According to rigid-ion Morse (force field), Sr2Sc2O5 (P4/mmm) has a volume of 14.8 Å³ per atom.
At the PBEsol level, ZrTa4Mo (Amm2) (-1.5% biaxial strain in the (010) plane) shows a volume of 17.6 Å³ per atom.
According to PET-MAD-S 1.6 (machine-learned potential), Hg2OS (I-42d) has a volume of 21.4 Å³ per atom.
According to r2SCAN, Ca2TiSe4 (Cmmm) has a volume of 27.4 Å³ per atom.
At the PET-OMat-S (machine-learned potential) level, Cs2O7U2 (C2/m) shows a volume of 20.6 Å³ per atom.
According to BLYP, Cu2Pt (P-3m1) has a volume of 14.1 Å³ per atom.
At the r2SCAN level, CGe3PbSi3 (P3m1) shows a volume of 20.6 Å³ per atom.
According to MACE-MPA-0 (machine-learned potential), GePb7Sn8 (P-4) (1 GPa) has a volume of 36.7 Å³ per atom.
According to PET-OMAD-S (machine-learned potential), Cd2Hg2Te3S (P1) (-1% uniaxial strain along [001]) has a volume of 31.8 Å³ per atom.
At the r2SCAN level, AlB2Ga5N8 (P3m1) (3 GPa) shows a volume of 9.8 Å³ per atom.
According to r2SCAN, BaIr2Ga5 (Immm) has a volume of 20.5 Å³ per atom.
According to rVV10, C12H7NO3 (P-1) (3 GPa) has a volume of 8.5 Å³ per atom. Experiment gives C12H7NO3 (P-1) at ambient pressure a volume of 10.20 Å³/atom (293 K, diffraction).
According to PBEsol, Mo3Sb (Pm-3n) ((001)-plane biaxial strain: +3%) has a volume of 16.9 Å³ per atom.
At the r2SCAN level, KO (Cmce) (-1.5% axial strain in the [100] direction) shows a volume of 18.8 Å³ per atom. In the lab, unstrained KO (Cmce) shows a volume of 19.10 Å³/atom (diffraction).
According to r2SCAN, MgNi4Y (F-43m) (+1% axial strain in the [110] direction) has a volume of 14.0 Å³ per atom.
At the PBEsol level, Ga2O3 (Pbca) shows a volume of 9.6 Å³ per atom. When Ga2O3 (C2/m) is measured, the volume is 10.44 Å³/atom (273 K, diffraction).
At the r2SCAN level, BaI6SrTl2 (R3) shows a volume of 50.3 Å³ per atom.
At the PET-OMAD-S (machine-learned potential) level, Ag4Al3 (I4mm) (+1.2% biaxial strain in the (001) plane) shows a volume of 16.4 Å³ per atom.
According to PET-OMat-S (machine-learned potential), HfSbV (I4/mmm) has a volume of 19.3 Å³ per atom.
At the PET-OMat-S (machine-learned potential) level, Al2Pd5Y (I4/mmm) shows a volume of 16.1 Å³ per atom.
At the rev-vdW-DF2 level, LaN2Zr (R-3m) ((0001)-plane biaxial strain: +0.75%) shows a volume of 14.7 Å³ per atom.
At the PET-OMat-S (machine-learned potential) level, CuGaHg2Se4 (Ama2) shows a volume of 26.3 Å³ per atom.
According to r2SCAN+D3(BJ)-ATM, C10H12Cl2AgN4O2 (P-1) (3 GPa) has a volume of 9.1 Å³ per atom.
According to PBEsol, TeZn (P6_422) ((11-20)-plane biaxial strain: -3.6%) has a volume of 24.1 Å³ per atom. In the lab, unstrained TeZn (F-43m) shows a volume of 28.22 Å³/atom (diffraction).
At the MS0 level, WGe2 (I4/mmm) (+2.4% biaxial strain in the (001) plane) shows a volume of 15.4 Å³ per atom.
At the HSE06 level, AlAsO4 (Cmcm) shows a volume of 10.6 Å³ per atom. In experiments on AlAsO4 (P3121), the volume is 13.63 Å³/atom (293 K, diffraction).
According to PBEsol, Ba4Bi3LiO12 (Im-3m) (+1% axial strain in the [111] direction) has a volume of 15.4 Å³ per atom.
According to rVV10, C9H11ClN2O (P-1) (1 GPa) has a volume of 9.2 Å³ per atom. As measured, C9H11ClN2O (P-1) at ambient pressure has a volume of 10.41 Å³/atom (293 K, diffraction).
At the HSE06 level, Ge2NbTi2 (P4/mbm) shows a volume of 16.0 Å³ per atom.
According to r2SCAN, Sr3Sc2O7 (I4/mmm) (+0.75% biaxial strain in the (001) plane) has a volume of 14.7 Å³ per atom.
At the r2SCAN level, Al2Co4CrFe (R-3m) shows a volume of 11.3 Å³ per atom.
According to r2SCAN, Co2WZn (P4/mmm) has a volume of 12.1 Å³ per atom.